Simulation summary

Ba2CaSr3F6 in C2/m was studied in r2SCAN+SOC, where its density of states within about 0.4 eV of the Fermi level equals 0.377 states/eV per atom and its energy of mixing from BaSrF2 and CaSrF2 in the R-3m structure equals 3.725 meV/atom.

tetragonal FePd$_{2}$Cu in P4/mmm (+0.75% strain applied along the [001] axis) was studied in PBEsol+DMFT, where its largest lasting moment of a d shell in the paramagnet equals 2.876 μB and its largest instantaneous moment of a d shell equals 3.001 μB.

Within PET-MAD-S 1.6 (machine-learned potential), tetragonal CsRbCa$_{2}$As$_{2}$ in P4mm is found to have an elastic constant C44 of 7.55 GPa, a Poisson's ratio (Hill average) of 0.270, a longitudinal speed of sound in a polycrystal of 3.350 km/s, a transverse speed of sound in a polycrystal of 1.881 km/s and an elastic Debye temperature of 188.6 K.

orthorhombic Ag$_{3}$Sn was studied in TM, where its volume equals 18.2 Å³ per atom. Experiment gives Ag3Sn (Pmmn) a volume of 18.49 Å³/atom (diffraction).

Within PBEsol, tetragonal ScHfPtZn in P4mm is found to have a resistivity at 300 K of 46.4 μΩ cm.

Within PBEsol, rhombohedral CsKPtH$_{2}$ in R3m (remark: without LO-TO splitting) is found to have a top optical phonon of 2044 cm⁻¹.

cubic Ti$_{3}$AlC in Pm$\bar{3}$m (-1.2% isotropic strain within the (001) plane) was studied in PET-MAD-S 1.6 (machine-learned potential), where its volume equals 14.3 Å³ per atom.

Within PBEsol, orthorhombic ZrPtPdAu in Pmmm is found to have a calculated band gap of 0.00 eV.

Pt2Cu in C2/c was studied in HSE12, where its calculated band gap equals 0.00 eV.

tetragonal Pd$_{3}$GeSi$_{2}$ in P4/mmm was studied in r2SCAN, where its density of states within about 0.2 eV of the Fermi level equals 0.367 states/eV per atom, its Drude plasma energy (mean over directions) equals 6.229 eV, its Drude plasma energy (in the basal plane) equals 6.530 eV, its Drude plasma energy (along c) equals 5.577 eV, its resistivity times mean free path, ρλ (mean over directions) equals 10.33 10⁻¹⁶ Ω m² and its resistivity times mean free path, ρλ (in the basal plane) equals 9.501 10⁻¹⁶ Ω m².

monoclinic Y$_{5}$Si$_{2}$O$_{12}$ in C2/m was studied in HSE06, where its density of states within about 0.4 eV of the Fermi level equals 0.356 states/eV per atom.

Within HSE06, trigonal InAl$_{3}$N$_{2}$As$_{2}$ in P3m1 ((11$\bar{2}$0) plane strained biaxially by +1%, remaining dimensions unchanged) is found to have a density of states within about 0.2 eV of the Fermi level of 0.052 states/eV per atom.

Within r2SCAN, tetragonal K$_{2}$CdSiSe$_{4}$ in I$\bar{4}$ (remark: without LO-TO splitting) is found to have a top optical phonon of 410 cm⁻¹.

monoclinic ZrWVN$_{2}$ in Cc was studied in PBEsol (remark: without LO-TO splitting), where its top optical phonon equals 654 cm⁻¹.

Within rigid-ion Morse (force field), MnSiO3 in R-3 (+1.6% biaxial strain in the (0001) plane) is found to have a volume of 10.1 Å³ per atom. As measured, unstrained MnSiO3 (P-1) has a volume of 11.50 Å³/atom (diffraction).

rhombohedral InAl$_{4}$As$_{4}$Bi in R3m was studied in PBEsol (remark: doubtful), where its lattice thermal conductivity along the c axis at 300 K equals 6.291 W/(m K).